r²SCAN+rVV10 gives monoclinic ZrHfBr4F2 [P2/m, monoclinic] a volume per atom of 25.0 A^3/atom. PBE gives tetragonal ZnLa2BaS5 [I4/mcm, tetragonal] a volume per atom of 24.5 A^3/atom. Experimentally, it has a volume of 24.20 Å³/atom (diffraction). HSE06+D3 gives Mg3Fe2O4(OH)4 [P-3m1] a volume per atom of 9.1 A^3/atom. r2SCAN predicts that CsKP4O11 [C2] has a volume per atom of 19.7 A^3/atom. r2SCAN gives trigonal PbCaTeO6 [P312, trigonal] a volume per atom of 14.0 A^3/atom. r²SCAN+rVV10 predicts that tetragonal Be4As2Te [I-4m2, tetragonal] has a volume per atom of 16.8 A^3/atom. r2SCAN gives rhombohedral Cr2CuS3Cl [R-3m, rhombohedral] a volume per atom of 17.9 A^3/atom. r²SCAN+rVV10 predicts that NaMgSb [P4/nmm] has a volume per atom of 27.1 A^3/atom. In the lab, it shows a volume of 27.57 Å³/atom (diffraction). r²SCAN+U+rVV10 predicts that MnPO4·6H2O [Cc] has a volume per atom of 7.8 A^3/atom. r2SCAN predicts that rhombohedral yttrium orthoscandate [R-3, rhombohedral] has a volume per atom of 13.0 A^3/atom. r²SCAN+rVV10 gives NbNBr [R-3m] a volume per atom of 17.4 A^3/atom. r²SCAN+U predicts that monoclinic Fe3MnLi4O8 [C2/m, monoclinic] has a volume per atom of 9.1 A^3/atom. PBE gives rhombohedral RhCrO3 [R3c, rhombohedral] a volume per atom of 10.3 A^3/atom. r2SCAN gives rhombohedral Pd3KAs2 [R-3m, rhombohedral] a volume per atom of 22.5 A^3/atom. r2SCAN predicts that trigonal TiAl2ZnN4 [P3m1, trigonal] has a volume per atom of 10.5 A^3/atom. r²SCAN+U+rVV10 gives Mn2RuBr7 [C2/m] a volume per atom of 27.1 A^3/atom. PBE gives monoclinic GeSi2O6 [C2, monoclinic] a volume per atom of 13.6 A^3/atom. r²SCAN+rVV10 predicts that monoclinic silver orthovanadate has a volume per atom of 14.1 A^3/atom. Measurements on it find a volume of 14.58 Å³/atom (100 K, diffraction). PBE predicts that cubic Cu2Mn [Fd-3m, cubic] has a volume per atom of 13.1 A^3/atom. PBE predicts that orthorhombic Pd2Zr3Si3 [Cmcm, orthorhombic] has a volume per atom of 17.0 A^3/atom. r2SCAN predicts that orthorhombic Cu4Zr3Ge4 [Immm, orthorhombic] has a volume per atom of 15.7 A^3/atom. r²SCAN+rVV10 predicts that orthorhombic Pb10Pd2Cs3 [Amm2, orthorhombic] has a volume per atom of 43.9 A^3/atom. r2SCAN predicts that rhombohedral Al14Ag3Ca2 [R-3m, rhombohedral] has a volume per atom of 18.4 A^3/atom. r²SCAN+U gives SrSmFeO4 [Aem2] a volume per atom of 13.2 A^3/atom. r²SCAN+rVV10 gives orthorhombic technetium(III) bromide [Pmmn, orthorhombic] a volume per atom of 27.3 A^3/atom. In the lab, it shows a volume of 26.39 Å³/atom (149 K, diffraction). r²SCAN+rVV10 gives hexagonal LaHCl2 [P63/mmc, hexagonal] a volume per atom of 22.6 A^3/atom. r2SCAN predicts that tetragonal Nb5Zr2C2 [P4/nmm, tetragonal] has a volume per atom of 16.0 A^3/atom. HSE06+D3 gives 4H-tin(IV) sulfide a volume per atom of 21.8 A^3/atom. r²SCAN+D3 gives tetragonal IrBa2H2 [I4/mmm, tetragonal] a volume per atom of 25.2 A^3/atom. r²SCAN+rVV10 gives tetragonal CdHgSe2 [P-4m2, tetragonal] a volume per atom of 28.7 A^3/atom. PBE predicts that cubic terbium mononitride [Fm-3m, cubic] has a volume per atom of 15.1 A^3/atom. Experimentally, it has a volume of 15.01 Å³/atom (diffraction). r2SCAN predicts that tetragonal Ni3Ge [I4/mmm, tetragonal] has a volume per atom of 11.0 A^3/atom.